Calculated properties

Formula & Space group & Case & Method & Remark & Result & measured \\
\hline
tetragonal germanium disulphide & I-42d & - & B3PW91 & - & calculated energy band gap 4.02 eV & GeS2 (amorphous): optical gap 3.15 eV \\
Zn$_3$PbS$_4$ & R3m & - & DFT-r2SCAN & - & mass density 4.888 g/cm3; average nearest-neighbor distance 2.391 Å; unit cell dimension a 3.868 Å; lattice constant c 41.81 Å; average first-shell bond length around the S site 2.351 Å & - \\
SnCu2Zn3O6 & P31m & - & DFT-PBEsol & - & lowest optical phonon frequency at Γ (imaginary shown as negative) -35.44 cm-1 & - \\
AgAlF$_6$ & R-3 & - & HLE17 & doubtful: the average over energy may be far from the value at the Fermi level itself, and can even change the other way & near-Fermi-level density of states (DOS, window half-width ≈ 0.2 eV) 1.335 states/eV per atom & - \\
Na$_5$PO$_4$Te & P4/nmm & - & AM05 & - & electron effective mass 0.37 m0 & - \\
Sb$_8$Te$_3$ & R-3m & - & rev-vdW-DF2 & - & near-Fermi-level density of states (DOS, window half-width ≈ 0.4 eV) 0.205 states/eV per atom & - \\
indium pyrosilicate (In$_2$Si$_2$O$_7$) & C2/m & -1.6% uniaxial strain along [001] & DFT-r2SCAN & - & electron effective mass 0.38 m0 & - \\
Ga$_7$P$_5$As$_2$ & I-4m2 & - & DFT-HSE06 & - & calculated E$_g$^dir 2.126 eV & - \\
InGaO3 & C2/c & - & DFT-HSE06 & - & mass density 6.256 g/cm3; average nearest-neighbor distance 1.897 Å; unit cell dimension a 9.872 Å; unit cell dimension b 9.303 Å; lattice constant c 5.468 Å; conventional-cell β 100.5 ° & - \\
Al3B5N8 & P-6m2 & - & rev-vdW-DF2 & - & formation enthalpy -0.56 eV/atom & - \\
PdRhCoY$_4$ & P2/m & - & GAM & - & formation enthalpy -0.21 eV/atom & - \\
TiVPtSe6 & Cm & - & HSE06+D3(BJ) & - & magnetic moment per atom 0.12 μ_B/atom & - \\
Ag$_3$RhBa$_4$ & R-3m & - & DFT-PBEsol & - & calculated energy band gap 0.00 eV & - \\
Cr$_2$PbO$_5$ & P2$_1$/m & - & WC & not the ground state & magnetic moment per atom 0.00 μ_B/atom & - \\
ordered Ag$_3$Al$_{0.5}$Ga$_{1.5}$ & Cm & - & PET-OMAD-S (machine-learned potential) & - & cell volume per atom 16.4 A^3/atom & - \\
Co$_5$Fe$_4$ & I4/mmm & - & MACE-MPA-0 (machine-learned potential) & - & polycrystalline shear modulus in the Voigt-Reuss-Hill approximation 87.39 GPa; modulus of elasticity (Hill average) 230.0 GPa; elastic stiffness c11 265.8 GPa; elastic stiffness c12 186.0 GPa; elastic stiffness c13 172.6 GPa; elastic stiffness c33 280.7 GPa & - \\
LaNd$_2$SnO (lanthanum neodymium tin oxide) & P4/mmm & -2% (001) biaxial strain & DFT-HSE06 & - & cell volume per atom 24.2 A^3/atom & - \\
TiAlO3 & R3m & - & DFT-PBEsol & - & magnetic moment per atom 0.20 μ_B/atom & - \\
Ni6Ga2In & C2/m & - & WC & - & calculated energy band gap 0.00 eV & - \\
SnScBa$_2$O$_6$ & P4/mmm & P4/mmm order with 67% unlike pairs & DFT-r2SCAN & - & cell volume per atom 14.4 A^3/atom & - \\
L10 MnPt & - & +3% biaxial strain in the (100) plane & AM05 & - & magnetic moment per atom 0.00 μ_B/atom & - \\
Ga2SnTe & I-42d & - & PET-OMat-S (machine-learned potential) & without LO-TO splitting & highest optical phonon frequency at Γ 221 cm-1 & - \\
3C-carborundum & F-43m & - & DFT-r2SCAN & without LO-TO splitting & highest optical phonon frequency at Γ 798 cm-1 & highest zone-centre phonon 797.5 cm⁻¹ (3C (zinc blende), 292 K, FTIR reflectance) \\
Ga$_2$Ir$_2$Mg & P4/mbm & - & DFT-PBEsol & without LO-TO splitting & highest optical phonon frequency at Γ 287 cm-1 & - \\